Crystal  Space group  experiment  Theory  E_f [eV/atom]
La7Ni3  P6_3mc  -  DFT-r2SCAN  -0.20
Pd2S3  Pmmn  -  vdW-DF-cx  -0.28
ZnMn2WO6  R3  -  DFT-r2SCAN  -2.04
Sc2BiSe  R-3m  -  DFT-r2SCAN  -1.29
Cs2GeCl6  Fm-3m  formation enthalpy = -1451 kJ/mol, or -1.671 eV/atom (single crystal, 298 K)  r²SCAN+rVV10  -1.74
TmAuMo2O8  Pmmn  -  DFT-HSE06  -2.08
Ag32Sn7IrSe32  Cm  -  r²SCAN+rVV10  -0.18
Sc4SbS3  C2/m  -  r²SCAN+rVV10  -1.84
Sr3W2O9  C2/c  -  DFT-HSE06  -2.69
CaMoO3  Pnma  formation enthalpy = -1238 kJ/mol, or -2.566 eV/atom  DFT-PBEsol  -2.46
Cu2FeSnSe4  I-42m  formation enthalpy = -254 kJ/mol (298.15 K, calorimetry of direct synthesis from the elements)  DFT-r2SCAN  -0.36
rock-salt barium sulfide  Fm-3m  formation enthalpy = -463.6 kJ/mol, or -2.402 eV/atom (298.15 K, solution calorimetry and equilibria)  DFT-r2SCAN  -2.43
BaGaGe  P63/mmc  -  r²SCAN+rVV10  -0.67
Er3GeN2  P63/mmc  -  DFT-r2SCAN  -1.61
YCuAs2  P4/nmm  -  DFT-r2SCAN  -0.93
YPt5  P6/mmm  -  DFT-r2SCAN  -0.74